DFT results

PBE+U predicts that MnPSe3 in R-3 has a volume of 28.0 Å³/atom.
Experiment gives W10O29 (P2/m) a volume of 13.67 Å³/atom (diffraction). MS2 gives Magnéli phase W₁₀O₂₉ a volume of 13.8 Å³/atom.
revTPSS predicts that Ni₂ZrAl in Fm-3m, #225 has a volume of 13.9 Å³/atom.
In the lab, HfCo2 (Fd-3m) shows a volume of 13.68 Å³/atom (diffraction). DFT (r2SCAN) gives cubic Laves phase HfCo₂ a volume of 13.6 Å³/atom.
As measured, AuSn (P63/mmc) has a volume of 22.35 Å³/atom (diffraction). vdW-DF3-opt2 gives NiAs-type AuSn a volume of 23.3 Å³/atom.
Experimentally, BeAl2O4 (Pnma) has a volume of 8.12 Å³/atom (298 K, diffraction). PBE0 gives BeAl2O4 in Pnma a volume of 8.1 Å³/atom.
revPBE gives Y₅Pb₃ in P6₃/mcm, #193 a volume of 30.3 Å³/atom.
Experiment gives LiBr (Fm-3m) a volume of 20.81 Å³/atom (diffraction). DFT (r2SCAN) gives rock-salt LiBr in Fm-3m a volume of 20.6 Å³/atom.
In experiments on Ga4SnS7 (Pc), the volume is 22.91 Å³/atom (293 K, diffraction). DFT (PBEsol) gives Ga₄SnS₇ in Pc, #7 a volume of 22.8 Å³/atom.
Measurements on Bi4O3(BO3)2 (P21/c) find a volume of 13.55 Å³/atom (diffraction). r2SCAN+rVV10 gives Bi4O3(BO3)2 in P21/c a volume of 13.4 Å³/atom.
r2SCAN+D3 predicts that layered LiVO2 in R-3m has a volume of 8.6 Å³/atom.
In experiments on TmPt2 (Fd-3m), the volume is 17.97 Å³/atom (diffraction). LAK gives TmPt2 in Fd-3m a volume of 18.8 Å³/atom.